When CuGdLaO4 [I4mm, no. 107] is calculated with HSE06, the largest on-site spin moment is 6.860 μB.

When a two-dimensional structure of SSeW (biaxial strain ε_∥ = -0.75%) is calculated with PBEsol, the average nearest-neighbor distance is 2.438 Å, the out-of-plane distance between the outermost atoms is 3.262 Å, the minimum distance from S to its nearest neighbors is 2.400 Å and the d_max from S to its first coordination shell is 2.400 Å.

When BiPb [P-6m2, no. 187] is calculated with PBEsol, the density of electronic states g(E) within roughly 0.2 eV on either side of the Fermi level is 0.547 states/eV per atom and the Fermi velocity averaged over the Fermi surface is 11.56 10⁵ m/s.

When CCaN2 [R-3m, no. 166] (biaxially strained by +1% in the (0001) plane) is calculated with PBEsol, the static relative permittivity is 8.

When CuInO [C2/m, no. 12] is calculated with PBE, the ΔH_f is -0.4 eV/atom.

When ZnSnS2 [P4mm] (at 1 GPa) is calculated with LDA (remark: doubtful), the density of electronic states g(E) within roughly 0.2 eV on either side of the Fermi level is 0.234 states/eV per atom.

In experiments on InPt3 (Pm-3m), the volume is 15.86 Å³/atom (diffraction). We ran CHGNet 0.3.0 (machine-learned potential) on Cu3Au-type InPt3 and found that its average volume per atom is 17 Å³ per atom.

In the lab, MnPt3 (Pm-3m) shows a volume of 14.83 Å³/atom (diffraction). When MnPt3 [P4/mmm, no. 123] is calculated with PET-OMat-S (machine-learned potential) (remark: not the ground state), the average volume per atom is 15 Å³ per atom.